Simulation summary

crystal	symmetry	method	result	lab value
MnS	P4/nmm	PBE	mean atomic volume 23.3 A^3/atom	MnS (F-43m): volume = 21.95 Å³/atom (diffraction)
Ra2BaTeO6	C2/m	r2SCAN	magnetic moment 0.00 μ_B/atom	-
TiVNi2Sb2	I-42d	r2SCAN	mean atomic volume 17.3 A^3/atom	-
Ca2SiS4	Pnma	HSE06	mean atomic volume 24.9 A^3/atom	-